Simulation summary

TiNb31N32 (Pm-3m, cubic), (1 0 0) facet
functional: r²SCAN
remark: perhaps lowered by a distortion
E_surf: 1.15 J m-2

CuNiPdO4 (Imma, orthorhombic), neutral V(O) defect, O-rich
functional: r²SCAN
formation energy: 2.04 eV

Li2SiO3 (Cmc21)
functional: r²SCAN
atomic volume: 9.8 Å3/atom
experimental value: volume 9.83 Å³/atom (298 K, diffraction)

Ho3Tl5 (Cmcm, orthorhombic), (3 1 0) facet
functional: r²SCAN
work function φ: 3.78 eV

AgCu2AsSe4 (I-42m, tetragonal), (1 0 3) facet
functional: r2SCAN+rVV10
E_surf: 0.50 J m-2

Ca3Pd2Ga9 (Immm, orthorhombic), (1 0 0) facet
functional: r2SCAN+rVV10
E_surf: 1.22 J m-2

Ba2H2S (P-3m1, trigonal)
functional: r2SCAN+rVV10
atomic volume: 25.5 Å3/atom

Ba3La4O9 (Cc, monoclinic)
functional: HSE06
E_f: -3.12 eV/atom